In the lab, Y3Ga5O12 (Ia-3d) shows a Poisson's ratio of 0.28 (garnet, single crystal, average from measured elastic constants, Brillouin scattering) and a Debye temperature of 584.5 K (garnet). According to r2SCAN meta-GGA, Y3Ga5O12 (yttrium gallium garnet) (space group Ia-3d, no. 230) has a polycrystalline Poisson's ratio ν (Hill average) of 0.281, a longitudinal wave velocity of the polycrystalline aggregate of 7.146 km s⁻¹, a vt (polycrystal) of 3.943 km s⁻¹ and a θD from elastic constants of 578.2 K.

According to r2SCAN meta-GGA, Ga3Al2As5 (space group I-4m2, no. 119) (under uniaxial strain of +3% in the [100] direction, other dimensions fixed) has an average nearest-neighbor distance ⟨dNN⟩ of 2.468 Å, a shortest center-to-vertex distance in the Al coordination polyhedron of 2.465 Å and a maximum distance from Al to its first-shell neighbors of 2.493 Å.

At the SevenNet-0 (machine-learned potential) level, Ti2Cr3 (space group I4/mmm, no. 139) (remark: without LO-TO splitting) shows a top zone-centre optical mode of 276 cm-1.

According to r2SCAN meta-GGA, Co3Pd2 (space group P4/mmm, no. 123) (using the Co3Ni2 cell parameters) has a C13 of 326.7 GPa, a C33 of 520.8 GPa, a C44 of 207.8 GPa, a maximum local spin moment of 1.986 μB, a polycrystalline Poisson's ratio ν (Hill average) of 0.340 and a longitudinal wave velocity of the polycrystalline aggregate of 7.130 km s⁻¹.

According to HSE06 hybrid DFT, AuSnBi (space group Cm, no. 8) (using the InSnBi cell parameters) (remark: doubtful: a control may not isolate what it is meant to, or may not be quite as described) has a DOS within ~0.2 eV of EF of 0.404 states/eV per atom and an average vF of 10.07 10⁵ m/s.

According to DFT (PBEsol), AgZnGaS3 (space group Cm, no. 8) (biaxial ε∥ = +1%, (001) plane) has an energy relative to the unstrained structure of 1.000 meV/atom and an average in-plane normal stress (+ tensile, − compressive) of 0.939 GPa.

In the lab, unstrained Fe3Sn (P63/mmc) shows an ordered moment of 2.27 μB (single crystal, for Fe, 2 K, SQUID saturation magnetisation per Fe). At the mBEEF level, Fe3Sn (space group P63/mmc, no. 194) (+1% [1-100] uniaxial strain) shows a DOS within ~0.2 eV of EF of 0.554 states/eV per atom, a spin polarization P close to the Fermi level of -27.23 % and a maximum local spin moment of 2.552 μB.

At the r2SCANh level, Pb3S2Te (space group C2/m, no. 12) (Immm ordering) (remark: doubtful: it includes the strain energy of another functional's geometry) shows a configurational energy (C2/c ordering taken as zero) of 5.973 meV/atom.

According to r2SCAN meta-GGA, WCrNi6 (space group Pmm2, no. 25) (+1% [010] uniaxial strain) has a calculated electronic band gap of 0.0 eV.

When C4H4FN3O (P21/c) is measured, the volume is 9.46 Å³/atom (150 K, diffraction). According to MACE-MPA-0+D3(BJ) (machine-learned potential), C4H4FN3O (space group P21/c, no. 14) has a cell volume per atom of 10 A^3/atom.

According to HSE06 hybrid DFT, Pb3Be3S2Se4 (space group Cm, no. 8) (+0.75% [010] uniaxial strain) has a calculated direct gap Eg,dir of 2.001 eV and a median optical excitation energy of 5.216 eV.

At the SOGGA level, Hf4Cu3 (space group I4/mmm, no. 139) shows a DOS within ~0.2 eV of EF of 0.577 states/eV per atom.

At the SevenNet-l3i5 (machine-learned potential) level, VMo2S4 (space group C2/m, no. 12) (-1.2% [001] uniaxial strain) shows an energy relative to the unstrained structure of 0.968 meV/atom and an applied uniaxial stress (σ > 0 for tension) of -1.579 GPa.

According to PET-OMat-S (machine-learned potential), Y2Cu2S (space group P-6m2, no. 187) (remark: without LO-TO splitting) has a top zone-centre optical mode of 275 cm-1.

At the MACE-MPA-0 (machine-learned potential) level, Pb3Si3C8 (space group R3m) (remark: doubtful: it relaxed to a cell whose proportions differ from the given one's by over 8%) shows a K0 of 142 GPa.

According to DFT (PBEsol), La3RuGa2Zn3 (space group P-62m) (remark: doubtful) has a vt (polycrystal) of 1.990 km s⁻¹.